We ran r²SCAN on Ga2Be3Co4 (P4/mmm) and found that its average volume per atom is 10 Å³ per atom.
When Zn2S3 (C2221) is calculated with r2SCAN+rVV10, the average volume per atom is 21 Å³ per atom.
When iron monoxide (I4/mmm) is calculated with r2SCAN+U, the average volume per atom is 10 Å³ per atom. In experiments on FeO (R-3m), the volume is 10.04 Å³/atom (12 K, diffraction).
When Bi2As2Se3 (R-3m) is calculated with r2SCAN+D4, the average volume per atom is 27 Å³ per atom.
We ran r²SCAN on Sn2BaAsN (P-1) and found that its average volume per atom is 27 Å³ per atom.
We ran r2SCAN+rVV10 on BeSr2Ba2O5 (Pmc21) and found that its average volume per atom is 17 Å³ per atom.
When MnCu5Se5 (I-4m2) is calculated with r2SCAN+rVV10, the average volume per atom is 18 Å³ per atom.
We ran r2SCAN+rVV10 on Sb2B3N3Te2Br2 (P321) and found that its average volume per atom is 22 Å³ per atom.
We ran r2SCAN+U on Fe4W2O9 (Cc) and found that its average volume per atom is 11 Å³ per atom.
We ran r²SCAN on Hf3YN3 (R-3m) and found that its average volume per atom is 14 Å³ per atom.
We ran r²SCAN on Ir2Mg2Ca3SrO12 (Pn-3) and found that its average volume per atom is 12 Å³ per atom.
We ran r2SCAN+U on V6BaO16 (P-1) and found that its average volume per atom is 15 Å³ per atom.
We ran r²SCAN on ZnNbF6 (P21/c) and found that its average volume per atom is 11 Å³ per atom.
We ran r²SCAN on Fe6UO12 (R-3) and found that its average volume per atom is 11 Å³ per atom.
We ran r²SCAN on ZnLaO2 (P-1) and found that its average volume per atom is 15 Å³ per atom.
We ran r2SCAN+rVV10 on GaInLi2Se4 (I-4) and found that its average volume per atom is 24 Å³ per atom.
When MoYN2 (Pnma) is calculated with r²SCAN, the average volume per atom is 12 Å³ per atom.
When MoSi2O6 (C2/m) is calculated with r2SCAN+rVV10, the average volume per atom is 12 Å³ per atom.
We ran r²SCAN on Tl2YO (P4/nmm) and found that its average volume per atom is 22 Å³ per atom.
We ran r²SCAN on InRuCaGe2 (P21/m) and found that its average volume per atom is 21 Å³ per atom.
When Co2ZrO4 (I41/a) is calculated with r²SCAN, the average volume per atom is 10 Å³ per atom.
When Cs2Cr3Se4 (Cm) is calculated with r²SCAN, the average volume per atom is 31 Å³ per atom.
When Al3O5H (Cc) is calculated with r²SCAN, the average volume per atom is 8 Å³ per atom.
When Ag4BaO3 (Pbcm) is calculated with r²SCAN, the average volume per atom is 18 Å³ per atom.